rock-salt CoO (Fm-3m): calculated and measured properties

C44: calculated: GGA-PBEsol -39.85 GPa; PET-OMat-S (machine-learned potential) 67.15 GPa; r2SCAN meta-GGA -7.83 GPa | lab: 83 GPa (rock salt, single crystal); 80 GPa (NaCl structure, single crystal); 84 GPa (NaCl structure, single crystal)
Volume: calculated: BLYP 9.69 Å³/atom; vdW-DF-cx 8.84 Å³/atom; GGA-PBE 9.22 Å³/atom; r2SCAN+U, at 300 K with vibrations 9.8 Å³/atom; GGA-PBEsol 8.75 Å³/atom; DFT-LDA 8.36 Å³/atom; r2SCAN+rVV10 9.37 Å³/atom; r2SCAN+D4 9.4 Å³/atom; r2SCAN meta-GGA 9.46 Å³/atom; HSE06 hybrid DFT 9.6 Å³/atom; PBE0 9.6 Å³/atom; r2SCAN+U 9.67 Å³/atom; PET-OMat-S (machine-learned potential) 9.866 Å³/atom; rVV10 9.44 Å³/atom | lab: 9.65 Å³/atom (diffraction); 9.71 Å³/atom (diffraction); 9.68 Å³/atom (diffraction)
Lattice constant a: calculated: RPBE 4.294 Å; HSEsol 4.202 Å; r2SCAN meta-GGA 4.23 Å; r2SCAN0 4.235 Å; B3LYP 4.295 Å; HSE06 hybrid DFT 4.25 Å; BEEF-vdW 4.285 Å; r2SCAN+rVV10 4.216 Å; PBE0 4.25 Å; vdW-DF2 4.358 Å; revTPSS 4.226 Å; r2SCAN+D4 4.222 Å; GGA-PBEsol 4.159 Å; r2SCANh 4.234 Å | lab: 4.26 Å (rock-salt)